Mo2S3Se, sheet, -1.2% biaxial strain in its plane
functional: LDA
remark: doubtful
electron affinity χ: 4.54 eV

Na2CaZrO4 in P1
functional: GGA-PBE
remark: doubtful: it includes the strain energy of another functional's geometry
relative energy E_rel (reference: C2/m ordering): 7.581 meV/atom

B2 MnZn
functional: optB88-vdW
average DOS within approximately ±0.4 eV of the Fermi level: 0.680 states/eV per atom
highest spin moment of any atom: 3.275 μB
lab value: Mn0.50Zn0.50 (alloy, β1, CsCl type, Pm-3m): ordered moment = 3.4 μB (for Mn, canted, total Mn moment, neutron diffraction)

SbVO3F in P2_1/c
functional: PBE+U
highest spin moment of any atom: 1.070 μB

TaMo3S5Se3 in Pm, [001] axis strained uniaxially by -0.75%
functional: GFN1-xTB (tight binding)
average DOS within approximately ±0.4 eV of the Fermi level: 0.287 states/eV per atom
E_strained − E_unstrained: 0.311 meV/atom
axial stress under uniaxial loading (tensile positive): -0.709 GPa

LaAu2Si2 in I4/mmm, biaxially strained by -0.5% in the (001) plane
functional: r²SCAN
average volume per atom: 19.5 Å3/atom
lab value: unstrained LaAu2Si2 (I4/mmm): volume = 19.15 Å³/atom (diffraction)

Cd2HfSnO6 in R3
functional: r²SCAN
average volume per atom: 12.6 Å3/atom

purple plague (AuAl2) in Fm-3m, [001] axis strained uniaxially by -0.75%
functional: GGA-PBE
average volume per atom: 18.6 Å3/atom
lab value: unstrained AuAl2 (Fm-3m): volume = 18.00 Å³/atom (diffraction)